First-principles data

compound; space group; system; theory; result; lab value
orthorhombic AgZn2AlTeS3; Pmn21, #31; -; the study of doping limits (r²SCAN, against HSE06's band edges); "Fermi-level limit for hole doping, measured upward from the top of the valence band 0.65 eV; CBM energy minus n-type Fermi-level pinning energy 1.23 eV; minimum of the electron and hole doping limits 0.65 eV"; -
trigonal Sc2Co3Ga; P-3m1, #164; -; r²SCAN; "ρ 6.65 g/cc; decomposition energy (negative if stable) 121 meV/atom; cohesive energy 4.47 eV atom⁻¹; Fermi-level density of states 0.43 per eV per atom"; -
triclinic Bi3SnTa3WO16; P-1, #2; (1 0 0) slab, slab: large; learned potential, on a structure that it relaxed and DFT didn't; OH adsorption energy from a machine learning potential (structure relaxed with that potential, not DFT) 1.31 eV; -
Tl3SrHgTa3O14; R-3m; -; r²SCAN+rVV10; bulk modulus B 160 GPa; -
tetragonal HfNbC2; P4/nmm, #129; -; r²SCAN; "shear elastic modulus 208 GPa; elastic modulus 498 GPa"; -
trigonal Bi2In13Se21; P-3, #147; -; r²SCAN+rVV10; "elongation of the Wulff shape 1; Wulff shape flatness 2.96; dominant facet family's share of the equilibrium crystal shape (ECS) area 58 %; weighted surface energy γ̄ (Wulff shape) 0.31 J/m2; E_f of a 5 nm nanoparticle -0.548 eV atom⁻¹; Wulff shape sphericity Ψ 0.75"; -
γ-gallium selenide; R3m, #160; -; HSE06+D3; average volume per atom 24 A^3/atom; GaSe (P63/mmc): volume 24.24 Å³/atom (diffraction)
orthorhombic BaTiNb2Ge2Sb2; Fmmm, #69; -; r²SCAN+rVV10; E_form -0.5 eV atom⁻¹; -
hexagonal ThNiGe; P63/mmc, #194; -; r²SCAN; mean E_vac for a set of vacancies 2.19 eV; -
trigonal Zr2TaW2C5; P3m1, #156; -; r²SCAN; E_form -0.5 eV atom⁻¹; -
trigonal B6O3N4; P31m, #157; -; a fit to the RPA's screening (on r²SCAN's bands); screening parameter 1.38 Å⁻¹; -
monoclinic BeV2F12; P21, #4; -; r²SCAN+U+rVV10; E_form -2.9 eV atom⁻¹; -
monoclinic RbNb4O10; C2/m, #12; -; r²SCAN; "shear elastic modulus 20 GPa; elastic modulus 49 GPa"; -
LuPt2In; P63/mmc; compare: mixture; LDA; "V_LDA 18.69 A^3/atom; E_f (LDA) -0.962 eV atom⁻¹"; -
Hf3Nb2Sb3; P4/mmm; -; r²SCAN; "shear elastic modulus 35 GPa; elastic modulus 96 GPa"; -
monoclinic Ag4MgCd8In3Se15I; Pm, #6; (0 1 0) slab; r²SCAN; surface formation energy 0.3 J/m2; -
orthorhombic Nb2VS4; Pnnm, #58; (0 1 0) slab; learned potential, on a structure that it relaxed and DFT didn't; "ΔE_H* (MLFF energy and relaxation, not DFT-relaxed) -0.26 eV; ΔE_N* (MLFF energy and relaxation, not DFT-relaxed) -0.33 eV; ΔE_H* − ΔE_N* (ML potential, geometry relaxed by the same potential and not by DFT) 0.07 eV"; -
triclinic Ti7V8SiO28; P1, #1; -; r²SCAN+U; "ρ 3.82 g/cc; decomposition energy (negative if stable) 84 meV/atom"; -
MoGa6Al7Sb6As7N; R3; -; r²SCAN+rVV10; bulk modulus B 69 GPa; -
tetragonal CaLaN3; P4/nmm, #129; (1 1 0) slab; r²SCAN; surface formation energy 0.5 J/m2; -
tetragonal lanthanum arsenate (LaAsO4); I41/a, #88; -; r²SCAN; E_form -2.6 eV atom⁻¹; LaAsO4 (P21/c): formation enthalpy -1556.9 kJ/mol (298 K)
rhombohedral CaAu3Ta9Nb2O30; R3, #146; -; r²SCAN; "ρ 8.72 g/cc; cohesive energy 6.80 eV atom⁻¹"; -
trigonal Ta2CSe; P3m1, #156; -; r²SCAN; average volume per atom 16 A^3/atom; -
tetragonal Li12HgCd5S12; P-42m, #111; -; r²SCAN+rVV10; "ρ 3.55 g/cc; decomposition energy (negative if stable) 24 meV/atom; cohesive energy 3.29 eV atom⁻¹"; -